GGA-PBEsol gives Hg4BeSe4Te in Imm2 a B$_{0}$ of 53 GPa.

DD-RSH-CAM predicts that MgZnTe$_{2}$ in P-4m2, No. 115 (1 + 1 superlattice) has a calculated bandgap energy of 2.94 eV.

r²SCAN gives Mo$_{3}$In in P4/mmm, No. 123 (on the lattice of Ta3In) an average nearest-neighbor distance of 2.758 Å and an average distance from the Mo site to its first coordination shell of 2.936 Å.

GGA-PBEsol gives WTi3C4 in P-6m2 (remark: without LO-TO splitting) an ω$_{max}$(Γ) of 679 cm⁻¹.

rSCAN predicts that CsRbLi$_{2}$I$_{4}$ in Imm2, No. 44 (+2% biaxial strain in the (100) plane, other dimensions held) has an energy relative to the unstrained structure of 2.740 meV per atom and a ⟨σ$_{∥}$⟩ (tension positive) of 0.514 GPa.

r²SCAN+SOC predicts that Ta$_{5}$NbN$_{6}$ in P-6, No. 174 (remark: doubtful) has a density of states within about 0.4 eV of the Fermi energy of 0.095 states/eV per atom.

EAM (force field) predicts that Pd$_{4}$Au in Immm, No. 71 has a lowest zone-centre optic mode frequency (negative when imaginary) of 59.18 cm⁻¹.

LDA gives Cu2MnSiSe4 in I-42m a calculated bandgap energy of 0.27 eV.

GGA-PBEsol predicts that stannite Cu$_{2}$CdSnTe$_{4}$ has a volume per atom of 29.5 Å3/atom.

Experiment gives unstrained VB2 (P6/mmm) a volume of 7.82 Å³/atom (diffraction). GGA-PBEsol predicts that VB$_{2}$ in R-3m, No. 166 (+0.8% uniaxial strain along [0001]) has a volume per atom of 8.2 Å3/atom.

r²SCAN gives Hf$_{2}$ScMn$_{3}$Ge$_{3}$ in Amm2, No. 38 a calculated density of 8.605 g/cc, an average nearest-neighbor distance of 2.632 Å, an a-axis lattice constant of 3.776 Å, a cell length b of 11.82 Å, a unit-cell edge length c of 6.785 Å and a mean nearest-neighbour (NN) distance of scandium for a coordination number of 15 of 3.106 Å.

GGA-PBEsol predicts that KHg$_{2}$AlS$_{4}$ in I222, No. 23 (at 1.5 GPa) has a static dielectric constant κ of 11.1.

r²SCAN gives BaCrF$_{6}$ in R-3m, No. 166 (+1% biaxial strain in the (0001) plane, other dimensions held) (remark: without LO-TO splitting) an ω$_{max}$(Γ) of 611 cm⁻¹.

As measured, BaWO4 (I41/a) has a formation enthalpy of -402 kcal/mol (298 K). LDA gives scheelite-type BaWO$_{4}$ in I4$_{1}$/a, No. 88 (started as I41/a) a formation energy of -2.91 eV/atom.

HSE gives NbW3 in P4/mmm a C$_{13}$ of 183.6 GPa, a C$_{33}$ of 497.0 GPa, a C$_{44}$ of 114.0 GPa, a ν$_{VRH}$ of 0.306, a longitudinal wave velocity of the polycrystalline aggregate of 5.300 km s⁻¹ and a shear sound speed (polycrystalline) of 2.804 km s⁻¹.

LDA (VWN) gives Pt$_{5}$In in P-62m, No. 189 a density of states within about 0.2 eV of the Fermi energy of 1.082 states/eV per atom.